K3H2Br (space group P-3m1)
functional: r²SCAN+SOC
E$_g$ (r2SCAN+SOC): 4.20 eV

hexagonal MoO$_3$ (molybdenum trioxide) (space group P6$_3$/m)
functional: hybrid DFT (HSE06)
calculated energy band gap: 4.32 eV
measured: MoO3 (orthorhombic alpha-MoO3, Pnma): band gap = 3.2 eV